Computed values

rMS-RPBEl gives a (001)-oriented surface of TaSn [P2$_{1}$3] (13.5 Å film) a work function of 4.03 eV.

SevenNet-l3i5 (machine-learned potential) predicts that neutral O in an interstitial position in In$_{2}$GaAl$_{3}$Sb$_{6}$ [Pm] (24-atom cell, from the pure elements) has a defect formation energy of -1.78 eV.

DFT-PBEsol predicts that InB$_{2}$NSb$_{2}$ [Cm] (remark: doubtful: the average over energy may be far from the value at the Fermi level itself, and can even change the other way) has a density of states within about 0.4 eV of the Fermi level of 0.108 states/eV per atom.

r2SCAN-L gives Rh on a lattice site in body-centered cubic Au (1 in 32) a substitution energy of 0.58 eV.

HSE06+D3(BJ) predicts that an ultrathin sheet of Hf$_{2}$ZrSnS$_{8}$ [C2/m] (1 layer) (remark: doubtful: it includes the strain energy of another functional's geometry) has an energy of formation of -1.41 eV/atom.

DFT-r2SCAN gives Mn-site Mo in Cu3Au-type MnNi$_{3}$ (1 in 8) a lattice constant a of 3.556 Å, a mean distance from the doped site to its 12 nearest neighbours of 2.512 Å and a change in volume per atom of 0.688 %.

HISS gives an ultrathin sheet of SiC [R3m] (1 layer) an electron affinity of 2.05 eV. Measurements on SiC (4H, P63mc) find an electron affinity of 3.1 eV.

DFT-HSE06 gives O-site N (site 6 of 7) in La$_{3}$TaO$_{7}$ [P$\bar{1}$] (1 in 28) a lattice constant a of 6.675 Å, a lattice constant b of 6.715 Å, a lattice constant c of 7.858 Å, a mean distance from the doped site to its 4 nearest neighbours of 2.421 Å and a change in volume per atom of 0.172 %.

optPBE-vdW gives Bi-site Cr in monoclinic Ba$_{2}$BiTaO$_{6}$ (1 in 4) (remark: doubtful: it includes the strain energy of another functional's geometry) a substitution energy of -1.32 eV.

optB88-vdW gives a (010)-oriented surface of GaAlB$_{2}$P$_{4}$ [Cm] (5.2 Å film) (remark: doubtful: it includes the strain energy of another functional's geometry) a surface energy of 1.16 J/m2.

SCAN0 predicts that a neutral As vacancy (site 1 of 2) in In3PAs2 [P63mc] (36-atom cell) (remark: doubtful) has a calculated widest gap near the Fermi level of 0.234 eV and a calculated gap between filled and empty levels of 0.234 eV. Experimentally, undoped In3PAs2 (alloy, F-43m) has a band gap of 0.7 eV (0 K, transmission edge and photoluminescence).

N12 gives PrMnGe [P4/nmm] a net moment of 1.40 μB/atom.